## tetragonal Fe5Co4Ni (P4/m, tetragonal)
DFT (PBEsol) results
net magnetic moment: 2.11 μB per atom
experiment: Fe5Co4Ni (alloy, Im-3m): saturation moment per atom 2.126 μB (300 K, VSM saturation at room temperature)

## BaCrS2 (P4/nmm), (100) surface, 4.5 Å film
HSE06 hybrid DFT results
net magnetic moment: 1.00 μB per atom

## orthorhombic Mn3P (Cmcm, orthorhombic)
r2SCAN meta-GGA results
remark: not the ground state
net magnetic moment: 2.18 μB per atom

## cubic iron (111) surface (Fm-3m, cubic), 11.8 Å film
DFT-LDA results
remark: doubtful
net magnetic moment: 0.00 μB per atom

## ZrMnGe, (001)-oriented film, about 14 Å thick (on the ordered crystal's own axes)
HSE06 hybrid DFT results
net magnetic moment: 0.92 μB per atom

## orthorhombic Ba2VO4 (Fmmm, orthorhombic)
HSE06 hybrid DFT results
net magnetic moment: 0.14 μB per atom

## Pd5Ni7, (100)-oriented film, about 12 Å thick ({10-12} on the underlying hexagonal axes)
HSE06 hybrid DFT results
net magnetic moment: 0.73 μB per atom

## MnCo4Al5 (P4/mmm)
optPBE-vdW results
net magnetic moment: 0.17 μB per atom

## monoclinic Cs4IrSO3 (Cm, monoclinic)
HSE06 hybrid DFT results
net magnetic moment: 0.11 μB per atom

## CuZrF6 (C2/m), (100) surface, 8.6 Å film
r2SCAN meta-GGA results
net magnetic moment: 0.12 μB per atom

## Rb2TlTb3S6 (C2/m)
r2SCAN meta-GGA results
net magnetic moment: 1.50 μB per atom

## TiCo2Se3 (P21/m), sheet, 1 layer
r2SCAN meta-GGA results
net magnetic moment: 0.64 μB per atom

## Ru2CoAl3 (P4/nmm), (100) surface, 4.1 Å film
DFT (PBEsol) results
net magnetic moment: 0.28 μB per atom

## tetragonal UNi2P2 (100) surface (I4/mmm, tetragonal), 7.4 Å film
DFT-LDA results
net magnetic moment: 0.40 μB per atom

## tetragonal nickel tantalate (100) surface (P42/mnm, tetragonal), 4.7 Å film
DFT (PBEsol) results
net magnetic moment: 0.22 μB per atom

## Sc3FeC4 (Immm)
DFT-LDA results
net magnetic moment: 0.08 μB per atom